Computed values

We ran DFT (r2SCAN) on ordered LiCaAs$_{0.5}$P$_{0.5}$ [P$\bar{4}$m2] and found that its volume is 24 A^3/atom.

When Ba3Ca2SnS6 [C2] is calculated with DFT (r2SCAN), the volume is 29 A^3/atom.

We ran DFT (PBEsol) on BaAlAgGe2 [I-4m2] and found that its volume is 22 A^3/atom.

We ran SevenNet-0 (machine-learned potential) on InSb [Cmcm] (+3.6% biaxial strain in the (010) plane) (remark: doubtful) and found that its volume is 32 A^3/atom. Experimentally, unstrained InSb (F-43m) has a volume of 33.85 Å³/atom (diffraction).

When Be$_3$Zn$_2$SeTe$_4$ [R3m] (-2.25% uniaxial strain along [11-20]) is calculated with PET-MAD-S 1.6 (machine-learned potential), the volume is 24 A^3/atom.

When In$_4$N$_3$Sb [Pm] is calculated with GAM, the volume is 21 A^3/atom.

When BaFeSeO6 [P312] is calculated with PBEsol+U, the volume is 13 A^3/atom.

When TiNbSiC [P-3m1] is calculated with PET-OMat-S (machine-learned potential), the volume is 14 A^3/atom.

We ran PET-OMat-S (machine-learned potential) on Ru$_4$Al$_3$Ge [P4/mmm] and found that its volume is 14 A^3/atom.

We ran DFT (r2SCAN) on YV$_2$Ga$_2$ [I4/mmm] and found that its volume is 18 A^3/atom.

When InGa$_2$BAs$_4$ [R3m] (-2.4% biaxial strain in the (0001) plane) is calculated with GFN1-xTB (tight binding), the volume is 21 A^3/atom.

We ran DFT (r2SCAN) on Rh2PtIn [I4/mmm] and found that its volume is 15 A^3/atom.

When Ra$_2$YMoO$_6$ [Fm$\bar{3}$m] is calculated with PET-MAD-S 1.6 (machine-learned potential), the volume is 15 A^3/atom.

When Hg4Zn4Se7S [P1] is calculated with DFT (PBEsol), the volume is 25 A^3/atom.

We ran HISS on CrCoPt$_2$ [P4/mmm] (remark: doubtful: the cell isn't fully relaxed) and found that its volume is 14 A^3/atom. Measurements on it find a volume of 13.66 Å³/atom (diffraction).

When Zr$_3$S$_4$Se$_2$ [P3m1] is calculated with rVV10, the volume is 24 A^3/atom.

We ran DFT (r2SCAN) on Ti4SiC2As [P-6m2] and found that its volume is 13 A^3/atom.

When InGa$_2$P$_3$ [P3m1] (+0.8% biaxial strain in the (0001) plane) is calculated with DFT (r2SCAN), the volume is 22 A^3/atom.

We ran DFT-LDA on Ag$_2$CuPSe$_4$ [I$\bar{4}$] and found that its volume is 22 A^3/atom.

We ran DFT (PBEsol) on ZnAl$_2$SnN$_4$ [I$\bar{4}$] and found that its volume is 12 A^3/atom.

When ordered Sc$_{0.5}$Al$_{0.5}$N [R$\bar{3}$m] is calculated with DFT (PBEsol), the volume is 10 A^3/atom.

When VAg$_4$ [Fmmm] is calculated with DFT (PBEsol), the volume is 16 A^3/atom.

We ran DFT (PBEsol) on HfIrCu [Cmcm] and found that its volume is 16 A^3/atom.

When Ti$_4$ZrN$_4$ [I4/m] (-3% biaxial strain in the (001) plane) is calculated with hybrid DFT (HSE06), the volume is 10 A^3/atom.

We ran r2SCAN+SOC on NbIrCo [P6$_3$/mmc] (at 12 GPa) and found that its volume is 13 A^3/atom.

When ordered Y$_2$GeBr$_{1.5}$Cl$_{0.5}$ [Cm] is calculated with HSE06+D3(BJ), the volume is 27 A^3/atom.

We ran hybrid DFT (HSE06) on La$_2$Rh$_3$Ni [R$\bar{3}$m] and found that its volume is 18 A^3/atom.

When β-SnTe (+2% biaxial strain in the (111) plane) is calculated with DFT-LDA, the volume is 31 A^3/atom. In experiments on unstrained SnTe (Fm-3m), the volume is 31.11 Å³/atom (diffraction).

When NbIrTiAl [F$\bar{4}$3m] is calculated with HISS (remark: not the ground state), the volume is 15 A^3/atom.

We ran DFT (PBEsol) on Ti$_2$Mo$_2$C$_3$ [C2/m] (+0.75% biaxial strain in the (001) plane) and found that its volume is 11 A^3/atom.

We ran DFT (r2SCAN) on HgZn$_2$Te$_3$ [Imm2] and found that its volume is 31 A^3/atom.

We ran GFN1-xTB (tight binding) on AgCu$_2$I$_4$ [P$\bar{4}$2m] (+2.4% biaxial strain in the (001) plane) and found that its volume is 34 A^3/atom.